Calculated properties

n = 2 Ruddlesden–Popper Sr₃Ti₂O₇ / GGA-PBEsol / calculated energy band gap: 1.86 eV [experimental value: band gap 3.44 eV (powder, 295 K, diffuse reflectance)]
LuVS₄ (lutetium vanadium sulfide) in I4₁/amd, #141 / RPBE / conduction-band effective mass: 0.57 m0